{"formula": "monoclinic ordered TiGe₀.₅Si₁.₅ (1 0 0)", "sg": "C2, #5", "case": "slab thickness = 8.4 Å", "xc": "PBE", "average DOS within approximately ±0.2 eV of the Fermi level [states/eV per atom]": 0.463}
{"formula": "trigonal BeCdHgSe₃ (112̄0)", "sg": "P3m1, #156", "case": "slab thickness = 6.1 Å", "xc": "PET-MAD-S 1.6 (machine-learned potential)", "surface energy [J/m²]": 0.2}
{"formula": "cubic Hf₄C₃N", "sg": "Pm3̄m, #221", "case": "Sn atom occupying a Hf lattice site (next to 4 C and 2 N), 1/16 substitution", "xc": "PBEsol", "average DOS within approximately ±0.4 eV of the Fermi level [states/eV per atom]": 0.205}
{"formula": "platinum (Pt)", "xc": "PW91", "average DOS within approximately ±0.2 eV of the Fermi level [states/eV per atom]": 1.866, "Fermi velocity averaged over the Fermi surface [10⁵ m/s]": 4.140}
{"formula": "monoclinic HfSSe", "sg": "P2₁/m, #11", "xc": "PBE+rVV10L", "hole eff. mass (directional harmonic avg.) [m₀]": 0.287}
{"formula": "monoclinic Be₂LaYO₅", "sg": "Cc, #9", "xc": "SevenNet-l3i5 (machine-learned potential)", "G_H [GPa]": 68.11, "modulus of elasticity (Hill average) [GPa]": 175.2, "Poisson's ratio from the Hill-averaged bulk and shear moduli": 0.286, "longitudinal wave velocity of the polycrystalline aggregate [km s⁻¹]": 6.472, "transverse sound velocity v_t of the polycrystalline aggregate [km s⁻¹]": 3.542, "Debye temperature Θ_D from the average sound velocity [K]": 527.5}
{"formula": "2H-SiC", "sg": "P63mc", "observed": "band gap 3.3 eV (2H, indirect)", "xc": "HSE06@PBE", "computed largest energy gap near the Fermi level [eV]": 3.176, "computed highest occupied to lowest unoccupied eigenvalue gap [eV]": 3.176}
{"formula": "LaLuO3", "sg": "P3m1", "case": "(11-20) surface, 5.6 Å film", "observed": "LaLuO3 (Pnma): optical gap 5.6 eV (at an unstated temperature, on a single crystal)", "xc": "HSE06", "computed lowest direct bandgap [eV]": 3.721}
{"formula": "monoclinic Sc₃GaBAl₃N₈", "sg": "Pm, #6", "xc": "PET-OMat-S (machine-learned potential)", "maximum zone-centre vibrational frequency of the computational cell [cm-1]": 1087}
{"formula": "AuBi₂", "case": "thin film exposing the (111) face, about 8 Å thick, with silver in place of the outermost bismuth", "xc": "RPBE", "average DOS within approximately ±0.2 eV of the Fermi level [states/eV per atom]": 0.487}
{"formula": "Mn4Cu", "sg": "R-3m", "xc": "PET-OMat-S (machine-learned potential)", "formation energy per atom [eV atom⁻¹]": 0.1}
{"formula": "rhombohedral ordered NaCl₀.₅Br₀.₅", "sg": "R3̄m, #166", "case": "neutral interstitial Na, vs. pure elements, 28 atoms/cell", "xc": "TPSS", "remark": "doubtful: it includes the strain energy of another functional's geometry", "formation energy [eV]": 2.5}
{"formula": "monoclinic Ta₆NbRu₅Cu₂", "sg": "Pm, #6", "case": "Au atom occupying a Ru lattice site (site 3 of 5), 1/10 substitution", "xc": "PBEsol", "average DOS within approximately ±0.4 eV of the Fermi level [states/eV per atom]": 0.675}
{"formula": "rhombohedral aluminium telluride (Al₂Te₃)", "sg": "R3, #146", "xc": "PBE+D3(BJ)", "lattice constant a [angstrom]": 7.170, "c-axis lattice parameter [angstrom]": 20.69}
{"formula": "rhombohedral LGSe (LiGaSe₂)", "sg": "R3m, #160", "case": "neutral missing Li atom, supercell size: 28 atoms", "xc": "PBE", "net μ_spin per cell [μB]": 0.973, "largest single-site spin moment (m_max) [μB]": 0.110}
{"formula": "monoclinic ordered Sb₂Se₁.₅S₁.₅", "sg": "P2/m, #10", "xc": "PBE+D3(BJ)", "D_calc [g/cc]": 5.461, "average nearest-neighbor distance ⟨d_NN⟩ [angstrom]": 2.743, "lattice constant a [angstrom]": 6.844, "unit-cell parameter b [angstrom]": 3.951, "c-axis lattice parameter [angstrom]": 9.488, "β (conventional cell) [degrees]": 103.6}